DFT results

Within DFT (PBEsol), cubic AgZn (space group Fd-3m) is found to have a calculated energy gap of 0.0 eV. When AgZn (phase not stated) is measured, the band gap is 0 eV (metallic, no gap). Within HSEsol, bunsenite (NiO) (remark: doubtful) is found to have a calculated energy gap of 0.0 eV. Measurements on it find a band gap of 4.3 eV (rocksalt (cubic)).